Calculated properties

- γ-Ge3N4 (Fd-3m): HSEsol computed smallest valence-to-conduction band separation at the same k-point 3.51 eV
- InSb2S4Cl (C2/m), on the r2SCAN+rVV10 structure: hybrid DFT (HSE06) computed smallest valence-to-conduction band separation at the same k-point 2.25 eV; vs experimental value: band gap = 1.8 eV (UV-vis diffuse reflectance)
- Ag2MoO4 (Fd-3m, #227): HSE06+D3 (remark: D3 may have made this false) computed smallest valence-to-conduction band separation at the same k-point 3.66 eV; vs experimental value: optical gap = 3.38 eV (the highest of five samples, the lowest being 3.30 eV, at an unstated temperature, by diffuse reflectance, on a powder)
- α-InCl (P213), on the r2SCAN+rVV10 structure: B3LYP (remark: it relaxed far from the starting structure) computed smallest valence-to-conduction band separation at the same k-point 3.19 eV
- chalcopyrite CuAlTe2: PBE0 computed smallest valence-to-conduction band separation at the same k-point 2.86 eV; vs experimental value: band gap = 2.06 eV
- K3YF6 (P2_1/c, #14): BLYP computed smallest valence-to-conduction band separation at the same k-point 6.46 eV
- Sm2Ti2O5S2 (I4/mmm, #139): PBE0 (remark: 4f levels left out) computed smallest valence-to-conduction band separation at the same k-point 2.71 eV; vs experimental value: band gap = 2.0 eV
- TlCl (Pm-3m): LAK computed smallest valence-to-conduction band separation at the same k-point 2.86 eV; vs experimental value: smallest direct gap = 3.42 eV
- CaSnSiO5 (C2/c, #15): LAK computed smallest valence-to-conduction band separation at the same k-point 4.32 eV
- CsCl-type CsBr (Pm-3m): B3LYP computed smallest valence-to-conduction band separation at the same k-point 5.62 eV; vs experimental value: band gap = 7.3 eV (CsCl type, mostly low-temperature values)
- BaCuB2O5 (C2, #5): HSE06+D3 computed smallest valence-to-conduction band separation at the same k-point 4.12 eV
- Ba3P3O10Cl (Pca2_1, #29), structure from r2SCAN relaxation: G0W0 from r²SCAN computed smallest valence-to-conduction band separation at the same k-point 8.42 eV
- CaZnOS (P6_3mc, #186), structure from r2SCAN relaxation: TASK computed smallest valence-to-conduction band separation at the same k-point 4.63 eV; vs experimental value: band gap = 3.7 eV (experimental value quoted from Sambrook et al. 2007)
- BaAl4Se7 (Pc, #7), after r2SCAN+rVV10 structural relaxation: G0W0 from PBE computed smallest valence-to-conduction band separation at the same k-point 3.86 eV
- Ag2Nb(S2)(P2S6) (Pnma, #62), structure from r2SCAN relaxation: r²SCANh computed smallest valence-to-conduction band separation at the same k-point 2.60 eV
- rock-salt KBr (Fm-3m, #225), after r2SCAN+rVV10 structural relaxation: r²SCANh computed smallest valence-to-conduction band separation at the same k-point 5.78 eV; vs experimental value: band gap = 7.4 eV
- ZnTe (F-43m, #216): HSE06, corrected for spin-orbit coupling computed smallest valence-to-conduction band separation at the same k-point 1.84 eV; vs experimental value: band gap = 2.25 eV (sphalerite, at Γ)
- RbBa2P5O15 (Pc, #7): BLYP computed smallest valence-to-conduction band separation at the same k-point 5.11 eV
- Tl2SnS3 (C2/m, #12), after r2SCAN+rVV10 structural relaxation: PBE0 computed smallest valence-to-conduction band separation at the same k-point 2.12 eV; vs experimental value: band gap = 1.44 eV (monoclinic)
- wolframite-type MgMoO4: hybrid DFT (HSE06) computed smallest valence-to-conduction band separation at the same k-point 4.10 eV; vs experimental value: MgMoO4 (C2/m): optical gap = 4.97 eV (the energy at which the edge's Urbach tails converge, from 100 to 500 K, by optical absorption, on a single crystal)
- rhombohedral BiFeO3 (R3c, #161): r²SCAN+D3 computed smallest valence-to-conduction band separation at the same k-point 1.93 eV
- monoclinic SrAl2O4: B3LYP computed smallest valence-to-conduction band separation at the same k-point 6.28 eV; vs experimental value: band gap = 6.5 eV
- monoclinic GaTe (C2/m), on the r2SCAN+rVV10 structure: QSGW computed smallest valence-to-conduction band separation at the same k-point 2.23 eV; vs experimental value: band gap = 1.66 eV (layered, 300 K)
- cubic Si3N4, structure from r2SCAN relaxation: evGW0 computed smallest valence-to-conduction band separation at the same k-point 5.63 eV; vs experimental value: band gap = 5.05 eV
- sillenite-type Bi12GeO20: revPBE+D3 computed smallest valence-to-conduction band separation at the same k-point 2.79 eV
- antigorite (Mg48Si34O85(OH)62): RPBE computed smallest valence-to-conduction band separation at the same k-point 4.45 eV
- rock-salt CrN: HSEsol computed smallest valence-to-conduction band separation at the same k-point 1.77 eV
- CrOCl (Pmmn, #59), r2SCAN+U+rVV10 relaxed structure: G0W0 from HSE06 computed smallest valence-to-conduction band separation at the same k-point 4.37 eV; vs experimental value: band gap = 3.2 eV
- marcasite-type OsP2, structure from r2SCAN relaxation: G0W0 from r²SCAN computed smallest valence-to-conduction band separation at the same k-point 1.23 eV
- CsCdInTe3 (C2/c): HSEsol computed smallest valence-to-conduction band separation at the same k-point 2.07 eV; vs experimental value: band gap = 1.78 eV (monoclinic)
- CsSc(SeO3)2 (Pnma, #62): hybrid DFT (HSE06) computed smallest valence-to-conduction band separation at the same k-point 5.92 eV; vs experimental value: optical gap = 5.2 eV (298 K, UV-vis diffuse reflectance)
- antifluorite Li2O, structure from r2SCAN relaxation: HISS computed smallest valence-to-conduction band separation at the same k-point 8.21 eV